Calculated properties

KBiS2 (space group R-3m)
functional: HSE06@PBE
calculated band gap E$_{g}$: 2.14 eV
expt.: band gap = 1.55 eV (powder, diffuse reflectance)

B3 aluminum antimonide
functional: GW (G0W0@PBE)
calculated band gap E$_{g}$: 1.64 eV
expt.: band gap = 1.63 eV (300 K)

diamond (carbon)
functional: GW (G0W0@PBE)
calculated band gap E$_{g}$: 5.41 eV
expt.: band gap = 5.5 eV (diamond, 298 K)

B1 yttrium mononitride
functional: DFT-LDA
remark: doubtful: the gap is so narrow that the bands may be crossed or inverted
calculated band gap E$_{g}$: 0.11 eV
expt.: band gap = 1.5 eV

trigonal CrPtTe$_{4}$ (space group P-3m1), (10-10) slab, 3.4 Å film
functional: GGA-PBEsol
calculated band gap E$_{g}$: 0.50 eV

tetragonal SnGeO$_{4}$ (space group I-4m2), (100) slab, 5.8 Å film
functional: HSE06@PBE
calculated band gap E$_{g}$: 2.96 eV

SnGeSb$_{4}$Se$_{8}$, two-dimensional (2D) nanosheet
functional: r²SCAN
calculated band gap E$_{g}$: 0.20 eV

hexagonal Ti$_{3}$Se$_{4}$ (space group P6$_{3}$/m), (0001) slab, 8.9 Å film
functional: GGA-PBEsol
calculated band gap E$_{g}$: 0.00 eV
expt.: bulk Ti3Se4 (C2/m): band gap = 0 eV (metallic, no gap)

trigonal InGaN$_{2}$ (space group P3m1)
functional: GW (G0W0@PBE)
calculated band gap E$_{g}$: 0.65 eV
expt.: In0.5Ga0.5N (alloy, wurtzite, P63mc): band gap = 1.75 eV (film, 295 K, optical absorption)

In6Al2Te7S (space group Amm2)
functional: rVV10
remark: doubtful: the gap is so narrow that the bands may be crossed or inverted
calculated band gap E$_{g}$: 0.05 eV

hexagonal TaNbC$_{2}$ (space group P-6m2), (11-20) slab, 7.4 Å film
functional: revPBE
calculated band gap E$_{g}$: 0.00 eV

ScZrCu2Si4 (space group P4mm)
functional: GGA-PBEsol
calculated band gap E$_{g}$: 0.00 eV

orthorhombic NaMnH$_{4}$ (space group Cmmm), (010) slab, 13.5 Å film
functional: GGA-PBE
calculated band gap E$_{g}$: 0.00 eV

orthorhombic CuZnO$_{2}$ (space group Pmma), (110) slab, 6.0 Å film
functional: r2SCAN+D3(BJ)-ATM
calculated band gap E$_{g}$: 0.00 eV

orthorhombic tin(II) selenide (space group Pnma), two-dimensional (2D) nanosheet, 1 layer
functional: LDA (VWN)
calculated band gap E$_{g}$: 0.84 eV
expt.: SnSe (alpha phase monolayer, staggered black-phosphorus type, Pnma): band gap = 2.12 eV (monolayer, film, 4.2 K, scanning tunneling spectroscopy)

tetragonal GaIn$_{2}$PAs$_{2}$ (space group I-4m2), (100) slab, 8.4 Å film
functional: rSCAN
calculated band gap E$_{g}$: 1.18 eV

trigonal Ga$_{2}$TeSe (space group P3m1), two-dimensional (2D) nanosheet, 4 layers
functional: HSE06@PBE
calculated band gap E$_{g}$: 1.20 eV
expt.: GaTe0.5Se0.5 (alloy, monoclinic, C2/m): band gap = 1.8 eV (nanostructure, photoluminescence)

monoclinic In$_{3}$Se$_{2}$S (space group Cm), two-dimensional (2D) nanosheet, 1 layer
functional: PBEsol+D3
calculated band gap E$_{g}$: 1.87 eV

orthorhombic GaAl$_{4}$As$_{5}$ (space group Imm2), (100) slab, 4.0 Å film
functional: GGA-PBEsol
calculated band gap E$_{g}$: 1.83 eV

orthorhombic SnSi$_{2}$Ge$_{3}$ (space group Imm2)
functional: HSE06@PBE
calculated band gap E$_{g}$: 0.82 eV

ScOs2 (space group P63/mmc), (10-10) surface, 8.9 Å film
functional: GGA-PBEsol
calculated band gap E$_{g}$: 0.00 eV
expt.: bulk ScOs2 (C14, P63/mmc): band gap = 0 eV (a metal, no gap)

monoclinic BiScSb$_{2}$Se$_{2}$Te$_{4}$ (space group Pm)
functional: HSE
calculated band gap E$_{g}$: 1.19 eV

ThCoGa4 (space group Cmcm), (110) surface, 11.9 Å film
functional: r²SCAN
calculated band gap E$_{g}$: 0.00 eV
expt.: bulk ThCoGa4 (Cmcm): band gap = 0 eV (metallic, no gap)

Ni$_{2}$GeSi, slab model of the (010) surface, about 12 Å thick (on the ordered crystal's own axes), with Ta for the outermost Ge
functional: r²SCAN
calculated band gap E$_{g}$: 0.00 eV

rhombohedral Pb$_{4}$GeSeTe$_{4}$ (space group R3m), (11-20) slab, 4.4 Å film
functional: GGA-PBEsol
calculated band gap E$_{g}$: 0.96 eV

monoclinic SrCaCd$_{4}$Sb$_{4}$ (space group C2/m)
functional: r²SCAN
calculated band gap E$_{g}$: 0.42 eV

monoclinic Al$_{4}$P$_{2}$AsSb (space group Pm)
functional: B3LYP
calculated band gap E$_{g}$: 1.82 eV

monoclinic In$_{3}$GaP$_{3}$As (space group Cm)
functional: r²SCAN
calculated band gap E$_{g}$: 0.57 eV

rhombohedral Li$_{2}$ReCl$_{6}$ (space group R-3)
functional: HSE06@PBE
calculated band gap E$_{g}$: 2.70 eV

wurtzite aluminum nitride (space group P6$_{3}$mc), (10-10) slab, 5.4 Å film
functional: HSE06@PBE
calculated band gap E$_{g}$: 3.76 eV
expt.: bulk AlN (wurtzite, P63mc): band gap = 6.23 eV (direct)

rhombohedral BiSbI$_{6}$ (space group R3), two-dimensional (2D) nanosheet, 1 layer
functional: PBE+D3
calculated band gap E$_{g}$: 2.30 eV

HfNi, (001) film, about 8 Å thick, with Ti for the outermost Hf
functional: optB88-vdW
calculated band gap E$_{g}$: 0.00 eV